Simulation summary

With SevenNet-l3i5 (machine-learned potential), we obtain for YNi2Zn3 (P6/mmm) a GH of 44.71 GPa, an E_Hill of 119.7 GPa, a C11 of 165.7 GPa, a C12 of 88.23 GPa, a C13 of 102.5 GPa and a C33 of 205.8 GPa.
With PET-MAD-S 1.6 (machine-learned potential), we obtain for Sc₄InC₂S (#187) a GH of 66.60 GPa, an E_Hill of 159.1 GPa, a C11 of 186.5 GPa, a C12 of 42.87 GPa, a C13 of 33.76 GPa and a C33 of 188.2 GPa.
Calculations on InAl₅N₆ (#146) with DFT (r2SCAN) yield a GH of 115.6 GPa, an E_Hill of 290.3 GPa, a C11 of 369.8 GPa, a C12 of 133.0 GPa and a C13 of 104.2 GPa.
With PET-OMat-S (machine-learned potential), we obtain for NiCu3Mg2 (P-3m1) a GH of 21.75 GPa, an E_Hill of 60.18 GPa, a C11 of 132.0 GPa, a C12 of 58.24 GPa, a C13 of 54.52 GPa and a C33 of 182.8 GPa.
Calculations on AlB₄As₅ (#160) with PET-MAD-S 1.6 (machine-learned potential) yield a GH of 87.70 GPa, an E_Hill of 207.4 GPa, a C11 of 223.8 GPa, a C12 of 38.25 GPa, a C13 of 45.21 GPa and a C33 of 281.8 GPa.
With DFT-PBEsol, we obtain for K₂CdZrO₄ (#82) a GH of 11.45 GPa, an E_Hill of 31.26 GPa, a C11 of 90.50 GPa, a C12 of 36.99 GPa and a C13 of 41.14 GPa.
Calculations on ordered Sn₀.₁Si₀.₉ (#44) with DFT-PBEsol yield a GH of 54.89 GPa, an E_Hill of 135.7 GPa, a highest zone-center phonon frequency of the computed cell of 498.5 cm⁻¹, a Poisson's ratio from the Hill-averaged bulk and shear moduli of 0.236, a Vickers hardness HV from an empirical formula of 8.288 GPa and a longitudinal acoustic velocity (polycrystalline average) of 7.396 km s⁻¹.
Calculations on W₂NiAl₃ (#166) with EAM (force field) (remark: doubtful: it relaxed to a cell whose proportions differ from the given one's by over 8%) yield a GH of 59.46 GPa, an E_Hill of 160.4 GPa, a C11 of 252.8 GPa, a C12 of 137.0 GPa, a C13 of 134.2 GPa and a C33 of 272.4 GPa.
With PET-OMat-S (machine-learned potential), we obtain for NaCu₂Ag₃Cl₆ (#5) a GH of 4.73 GPa, an E_Hill of 13.52 GPa, a highest zone-center phonon frequency of the computed cell of 224.2 cm⁻¹, a Poisson's ratio from the Hill-averaged bulk and shear moduli of 0.429, a longitudinal acoustic velocity (polycrystalline average) of 3.173 km s⁻¹ and a polycrystalline transverse sound velocity of 1.116 km s⁻¹.
With DFT (LDA), we obtain for Sr₂AuSb (#225) a GH of 27.30 GPa, an E_Hill of 68.98 GPa, a C11 of 93.03 GPa, a C12 of 26.41 GPa and a C44 of 23.89 GPa.
With DFT-PBEsol, we obtain for ordered In₀.₂Ga₀.₈As (#119) a GH of 38.48 GPa, an E_Hill of 96.62 GPa, a C11 of 124.1 GPa, a C12 of 24.52 GPa, a C13 of 48.24 GPa and a C33 of 102.6 GPa.
Calculations on Sc2InAlN4 (C2/m) with PET-MAD-S 1.6 (machine-learned potential) yield a GH of 138.0 GPa, an E_Hill of 339.2 GPa, a Poisson's ratio from the Hill-averaged bulk and shear moduli of 0.229, a longitudinal acoustic velocity (polycrystalline average) of 8.454 km s⁻¹, a polycrystalline transverse sound velocity of 5.011 km s⁻¹ and a Debye temperature (elastic) of 745.9 K.
With MACE-MPA-0 (machine-learned potential), we obtain for AgInGeO4 (I-4) a GH of 16.91 GPa, an E_Hill of 46.16 GPa, a C11 of 80.24 GPa, a C12 of 47.30 GPa, a C13 of 49.66 GPa and a C33 of 63.82 GPa.
Calculations on ordered PbSnSe₁.₅Te₀.₅ (#8) with MACE-MPA-0 (machine-learned potential) yield a GH of 13.42 GPa, an E_Hill of 35.54 GPa, a highest zone-center phonon frequency of the computed cell of 129.2 cm⁻¹, a Poisson's ratio from the Hill-averaged bulk and shear moduli of 0.324, a longitudinal acoustic velocity (polycrystalline average) of 2.724 km s⁻¹ and a polycrystalline transverse sound velocity of 1.390 km s⁻¹.
Calculations on antiperovskite Ti₃AlC with PET-OMAD-S (machine-learned potential) yield a GH of 91.84 GPa, an E_Hill of 228.5 GPa, a C11 of 308.2 GPa, a C12 of 68.88 GPa, a C44 of 76.86 GPa and a highest zone-center phonon frequency of the computed cell of 710.9 cm⁻¹. When it is measured, the shear modulus is 83.4 GPa (powder) and the Young's modulus is 208.9 GPa (powder).
Calculations on SrSnNb₂O₈ (#12) with DFT-PBEsol yield a GH of 26.16 GPa, an E_Hill of 66.16 GPa, a Poisson's ratio from the Hill-averaged bulk and shear moduli of 0.265, a longitudinal acoustic velocity (polycrystalline average) of 4.304 km s⁻¹ and a polycrystalline transverse sound velocity of 2.436 km s⁻¹.
With PET-MAD-S 1.6 (machine-learned potential), we obtain for K₅NaO₂Po (#123) a GH of 9.46 GPa, an E_Hill of 24.56 GPa, a C11 of 38.96 GPa, a C12 of 8.90 GPa, a C13 of 13.21 GPa and a C33 of 33.91 GPa.
Calculations on SrZrPt₂ (#123) with PET-OMat-S (machine-learned potential) yield a GH of 33.07 GPa, an E_Hill of 87.77 GPa, a C11 of 136.0 GPa, a C12 of 80.26 GPa, a C13 of 48.12 GPa and a C33 of 139.6 GPa.
With PET-OMat-S (machine-learned potential), we obtain for Zr₂Co₂Ni (#71) a GH of 38.57 GPa, an E_Hill of 106.7 GPa, a Poisson's ratio from the Hill-averaged bulk and shear moduli of 0.384, a longitudinal acoustic velocity (polycrystalline average) of 5.090 km s⁻¹, a polycrystalline transverse sound velocity of 2.212 km s⁻¹ and a Debye temperature (elastic) of 300.8 K.
With MACE-MPA-0 (machine-learned potential), we obtain for CuInAl₄O₈ (#216) a GH of 71.09 GPa, an E_Hill of 188.8 GPa, a C11 of 246.8 GPa, a C12 of 150.8 GPa, a C44 of 92.49 GPa and a Poisson's ratio from the Hill-averaged bulk and shear moduli of 0.328.
With PET-OMat-S (machine-learned potential), we obtain for TaTiN2 (Cmc21) a GH of 201.0 GPa, an E_Hill of 492.3 GPa, a Poisson's ratio from the Hill-averaged bulk and shear moduli of 0.224, a longitudinal acoustic velocity (polycrystalline average) of 7.413 km s⁻¹, a polycrystalline transverse sound velocity of 4.419 km s⁻¹ and a Debye temperature (elastic) of 668.1 K.
With PET-MAD-S 1.6+D3(BJ) (machine-learned potential), we obtain for Cd₃Zn₃SeTe₅ (#156) a GH of 17.41 GPa, an E_Hill of 46.27 GPa, a C11 of 67.47 GPa, a C12 of 32.96 GPa, a C13 of 29.07 GPa and a C33 of 89.75 GPa.
With PET-OMAD-S (machine-learned potential), we obtain for CrB-type HfAl a GH of 82.46 GPa, an E_Hill of 198.7 GPa, a Poisson's ratio from the Hill-averaged bulk and shear moduli of 0.205, a longitudinal acoustic velocity (polycrystalline average) of 4.914 km s⁻¹, a polycrystalline transverse sound velocity of 2.994 km s⁻¹ and a Debye temperature (elastic) of 372.0 K.
Calculations on Ta₃Pd₂ (#139) with SevenNet-0 (machine-learned potential) yield a GH of 23.27 GPa, an E_Hill of 67.31 GPa, a C11 of 211.7 GPa, a C12 of 202.0 GPa, a C13 of 200.2 GPa and a C33 of 274.9 GPa.
Calculations on Ca4Fe (Pm-3m) with PET-OMat-S (machine-learned potential) yield a GH of 15.57 GPa, an E_Hill of 38.06 GPa, a C11 of 54.72 GPa, a C12 of 6.90 GPa, a C44 of 11.60 GPa and a Poisson's ratio from the Hill-averaged bulk and shear moduli of 0.222.
Calculations on Sc₂Se₂Te (#71) with DFT (LDA) yield a GH of 34.02 GPa, an E_Hill of 83.44 GPa, a Poisson's ratio from the Hill-averaged bulk and shear moduli of 0.226, a longitudinal acoustic velocity (polycrystalline average) of 4.392 km s⁻¹ and a polycrystalline transverse sound velocity of 2.612 km s⁻¹.
Calculations on Pt₆Al₂B (#225) with PET-MAD-S 1.6 (machine-learned potential) yield a GH of 42.79 GPa, an E_Hill of 120.3 GPa, a C11 of 308.9 GPa, a C12 of 162.9 GPa, a C44 of 29.47 GPa and a Poisson's ratio from the Hill-averaged bulk and shear moduli of 0.405.
With EAM (force field), we obtain for PtNiCu₂ (#139) a GH of 59.07 GPa, an E_Hill of 159.8 GPa, an energy relative to the P4/mmm phase of -11.09 meV/atom, a Poisson's ratio from the Hill-averaged bulk and shear moduli of 0.352, a longitudinal acoustic velocity (polycrystalline average) of 4.383 km s⁻¹ and a polycrystalline transverse sound velocity of 2.092 km s⁻¹.
Calculations on GaAlTe₃ (#36) with MACE-MPA-0+D3(BJ) (machine-learned potential) yield a GH of 15.44 GPa, an E_Hill of 40.23 GPa, a highest zone-center phonon frequency of the computed cell of 253.9 cm⁻¹ and a Poisson's ratio from the Hill-averaged bulk and shear moduli of 0.302.
With PET-OMAD-S (machine-learned potential), we obtain for InGaAsBi (#24) a GH of 19.33 GPa, an E_Hill of 50.81 GPa, a Poisson's ratio from the Hill-averaged bulk and shear moduli of 0.315, a longitudinal acoustic velocity (polycrystalline average) of 3.305 km s⁻¹, a polycrystalline transverse sound velocity of 1.719 km s⁻¹ and a Debye temperature (elastic) of 184.9 K.
With MACE-MPA-0 (machine-learned potential), we obtain for VRhCo₄ (#216) a GH of 98.99 GPa, an E_Hill of 259.1 GPa, a C11 of 343.4 GPa, a C12 of 166.8 GPa, a C44 of 106.8 GPa and a Poisson's ratio from the Hill-averaged bulk and shear moduli of 0.309.
Calculations on La₅YAu₄In₂ (#107) with PET-OMat-S (machine-learned potential) yield a GH of 19.80 GPa, an E_Hill of 53.50 GPa, a C11 of 93.00 GPa, a C12 of 44.31 GPa, a C13 of 46.31 GPa and a C33 of 80.22 GPa.